DFT results

NaAcPo2 (space group R-3m), (11-20) surface, 12.0 Å film by HSEsol => calculated direct band gap 1.620 eV
In3Ga2As2Sb3 (space group R3m), (11-20) surface, 6.6 Å film by HISS => calculated direct band gap 1.160 eV
MgHgS2 (100) (space group #33), film thickness 7.1 Å by DFT-PBEsol => calculated direct band gap 1.822 eV
Tl2HgGeTe4 (space group I-42m), (100) surface, 12.5 Å film by DFT (LDA) => calculated direct band gap 0.579 eV
Mg2Zn2S3Te (010) (space group #8), film thickness 10.0 Å by r2SCAN+rVV10 => calculated direct band gap 2.993 eV
Rb2AgNbS4 (010) (space group #70), film thickness 13.5 Å by HISS+SOC => calculated direct band gap 3.022 eV
Mg3MoN3 (001) (space group #63), film thickness 4.4 Å by DFT-r2SCAN => calculated direct band gap 0.369 eV
GaAlS2Se (010) (space group #8), film thickness 9.3 Å by DFT-PBEsol (remark: doubtful: the cells may differ in a second way, such as a distortion that only some of them made, so their differences needn't come from the stated change) => calculated direct band gap 1.987 eV
CuHg2BS4 (100) (space group #82), film thickness 13.6 Å by DFT-HSE06 => calculated direct band gap 1.447 eV
Hg2Zn3Te5 (11-20) (space group #160), film thickness 6.6 Å by DFT-HSE06 => calculated direct band gap 1.975 eV
CaTiF6 (space group Fm-3m), (001) surface, 12.3 Å film by HSE12s => calculated direct band gap 7.325 eV
HPbOI (space group #12), 2D sheet, 2L by BEEF-vdW => calculated direct band gap 2.336 eV
tetragonal lanthanum niobate (101), film thickness 14.6 Å by DFT-HSE06 => calculated direct band gap 5.412 eV; vs experiment: bulk LaNbO4 (monoclinic fergusonite, C2/c): band gap = 4.35 eV (powder, UV-vis diffuse reflectance)
Cs2PtHgBr6 (space group I4/mmm), (100) surface, 3.9 Å film by HSE12 => calculated direct band gap 2.763 eV
calcium metavanadate (CaV2O6) (space group #15), (001) facet, film thickness 8.3 Å by DFT-HSE06 => calculated direct band gap 4.294 eV
Cd4ZnS4Se (space group #160) by sX-LDA => calculated direct band gap 1.740 eV
MgCdHg2Te4 (space group R3m), (11-20) surface, 6.9 Å film by HSE12 => calculated direct band gap 2.146 eV
sodium tetrafluoroaluminate (NaAlF4) (space group #63) by HSEsol => calculated direct band gap 9.115 eV
MgZrNi2Bi2 (space group #122) by HSE12s => calculated direct band gap 0.151 eV
W2Mo3S10 (space group #8), 2D sheet, 1-layer slab by HSE06+D3(BJ) => calculated direct band gap 2.235 eV; vs experiment: Mo0.6W0.4S2 (alloy, P63/mmc): optical gap = 1.83 eV (film, 5.2 nm, A exciton peak in optical transmission)
Rb5Cl4I (space group C2/m), (110) surface, 13.4 Å film by DFT-HSE06 => calculated direct band gap 4.834 eV
InGaAl3P5 (100) (space group #44), film thickness 5.9 Å by DFT-HSE06 => calculated direct band gap 1.257 eV
MgCd2ZnSe4 (11-20) (space group #156), film thickness 6.3 Å by DFT-PBEsol => calculated direct band gap 2.071 eV
Ge2Si (100) (space group #4), film thickness: 11.7 Å, termination: H by DFT-HSE06 => calculated direct band gap 1.769 eV, surface energy referenced to the bulk and molecular H2 0.269 J m⁻²